[hybrid DFT (HSE06)] Mg3Zn3S5Se (P1), +2.4% uniaxial strain along [100]: longest distance from Mg to its first shell of neighbours = 2.578 Å, mean transverse strain = -0.779 %
[hybrid DFT (HSE06)] Pb2Si5C (P3m1, No. 156): density of states within about 0.2 eV of the Fermi level = 0.197 states/eV per atom
[hybrid DFT (HSE06)] Al2Fe5V (R-3m, No. 166): theoretical band gap = 0.00 eV
[CHGNet 0.3.0 (machine-learned potential)] iron monoboride (Cmcm, No. 63), +1% axial strain in the [010] direction: energy relative to the unstrained cell = 0.327 meV/atom, uniaxial stress, positive in tension = 1.210 GPa
[DFT (r2SCAN)] WRb2Br6 (Fm-3m, No. 225): energy of formation = -1.31 eV/atom; vs experiment: formation enthalpy = -1106 kJ/mol (single crystal, 298 K)
[SevenNet-0 (machine-learned potential)] Ir4VMg3 (R-3m, No. 166): shear modulus (Hill average) = 45.73 GPa, Young's modulus (Hill average) = 127.8 GPa, elastic constant C11 = 279.6 GPa, elastic constant C12 = 155.2 GPa, elastic constant C13 = 159.1 GPa, elastic constant C33 = 372.5 GPa
[MACE-MPA-0 (machine-learned potential)] rubidium niobate (R3m, No. 160), same cell size and shape as KNbO3: elastic constant C44 = 32.80 GPa, Poisson's ratio (Hill average) = 0.352, longitudinal speed of sound in a polycrystal = 5.540 km/s, transverse speed of sound in a polycrystal = 2.645 km/s, elastic Debye temperature = 370.0 K
[MACE-MPA-0 (machine-learned potential)] MgK2Cl2I2 (I4/mmm, No. 139): volume = 33.3 Å³/atom
[PBE0] Sn3Cd2ZnO6 (P4mm, No. 99): theoretical smallest direct gap = 2.409 eV
[r2SCAN+D3(BJ)] C12H12S4 (P2_1/c, No. 14), at 1 GPa: volume = 9.4 Å³/atom; vs experiment: C12H12S4 (P21/c) at ambient pressure: volume = 10.66 Å³/atom (296 K, diffraction)
[DFT (r2SCAN)] PtWGe (Pnma, No. 62) (remark: doubtful: the cell's symmetry or starting geometry may have kept it from a lower structure): energy of formation = 0.09 eV/atom
[MS1] TaNbWMo (F-43m), +2.25% uniaxial strain along [001]: density of states within about 0.2 eV of the Fermi level = 0.602 states/eV per atom, mean Fermi velocity = 7.827 10⁵ m/s, energy relative to the unstrained cell = 6.302 meV/atom, uniaxial stress, positive in tension = 5.820 GPa